First-principles data

AgCu3TiS4 (P-43m, cubic) was studied in HSE06, where its computed direct band gap equals 2.73 eV, its crystallographic density Dx equals 4.55 g/cc and its decomposition energy ΔEd (compound minus competing phases) equals -28 meV per atom. Sr3TeS2 (C2/m, monoclinic) was studied in HSE06, where its computed direct band gap equals 2.68 eV and its computed Eg^SOC equals 2.38 eV. Ba3Hf5O13 (I-4m2, tetragonal) was studied in HSE06, where its computed direct band gap equals 5.34 eV. Sc3Au3Sb4 (I-43d) was studied in HSE06, where its computed direct band gap equals 1.05 eV. Na4Ga3Ge3O12(OH) (R3c, rhombohedral) was studied in HSE06, where its computed direct band gap equals 4.89 eV and its computed Eg^SOC equals 4.88 eV. CuAlSiSe4 (I-4) was studied in HSE06, where its computed direct band gap equals 3.18 eV and its computed Eg^SOC equals 3.07 eV. Mg3AsN (Pnma) was studied in HSE06, where its computed direct band gap equals 2.28 eV and its computed Eg^SOC equals 2.21 eV. Within HSE06, GeAs (R-3, rhombohedral) is found to have a computed direct band gap of 1.85 eV and a computed Eg^SOC of 1.80 eV. In experiments on GeAs (monoclinic layered, C2/m), the band gap is 0.8 eV (single crystal, 77 K, scanning tunnelling spectroscopy). Within HSE06, CaSi2O5 (Pnma, orthorhombic) is found to have a computed direct band gap of 6.65 eV. Within HSE06, BaBi2O6 (P-31m, trigonal) is found to have a computed direct band gap of 2.99 eV, a computed Eg^SOC of 2.98 eV, a crystallographic density Dx of 6.94 g/cc and a decomposition energy ΔEd (compound minus competing phases) of -11 meV per atom. Experiment gives BaBi2O6 (P-31m) a band gap of 2.6 eV (powder, 295 K, diffuse reflectance) and an optical gap of 1.93 eV (diffuse reflectance). sillenite Bi12SiO20 was studied in HSE06, where its computed direct band gap equals 3.92 eV and its computed Eg^SOC equals 3.24 eV. Experimentally, it has a band gap of 3.25 eV (298 K). Within HSE06, BaSc2S4 (Pnma, orthorhombic) is found to have a computed direct band gap of 2.26 eV and a computed Eg^SOC of 2.24 eV. Within r²SCANh, Sr5Cu12MnSi6Se24 (C2, monoclinic) is found to have a computed direct band gap of 1.80 eV, a crystallographic density Dx of 4.90 g/cc and a decomposition energy ΔEd (compound minus competing phases) of 48 meV per atom. Within HSE06, Li2MgC3 (P-4n2, tetragonal) is found to have a computed direct band gap of 2.98 eV. rhombohedral BaTiO3 was studied in HSE06, where its computed direct band gap equals 4.33 eV and its computed Eg^SOC equals 3.95 eV. In experiments on BaTiO3 (perovskite, P4mm), the band gap is 3.3 eV (approximate). In experiments on BaTiO3 (tetragonal, P4mm), the smallest direct gap is 3.05 eV (single crystal, 298 K, from k^2 extrapolation, optical absorption edge). Within HSE06, BiBO3 (P2_12_12_1, orthorhombic) is found to have a computed direct band gap of 4.89 eV and a computed Eg^SOC of 4.22 eV.